Simulation summary

At the DFT (r2SCAN) level, BaAl2 (Imma, orthorhombic) shows an atomic volume of 27.2 Å³ per atom.
According to DFT (r2SCAN), ErCu4Al (Cmmm, orthorhombic) has an atomic volume of 14.8 Å³ per atom.
Experiment gives Sr2Nb2O7 (Cmc21) a volume of 13.58 Å³/atom (diffraction). According to DFT (r2SCAN), strontium pyroniobate (Imma, orthorhombic) has an atomic volume of 13.8 Å³ per atom.
At the r2SCAN+rVV10 level, PtSnO4 (P21/c, monoclinic) shows an atomic volume of 11.4 Å³ per atom.
At the DFT (r2SCAN) level, LiAlSnO4 (Imma, orthorhombic) shows an atomic volume of 10.3 Å³ per atom.
In experiments on KCuTe (P63/mmc), the volume is 28.57 Å³/atom (diffraction). At the r2SCAN+rVV10 level, KCuTe (P-6m2, hexagonal) shows an atomic volume of 28.1 Å³ per atom.
Measurements on PbZnF6 (R-3) find a volume of 13.86 Å³/atom (diffraction). According to r2SCAN+rVV10, PbZnF6 (R-3, rhombohedral) has an atomic volume of 13.2 Å³ per atom.
When CaAuSn (Pnma) is measured, the volume is 23.54 Å³/atom (diffraction). According to DFT (r2SCAN), CaAuSn (F-43m, cubic) has an atomic volume of 26.0 Å³ per atom.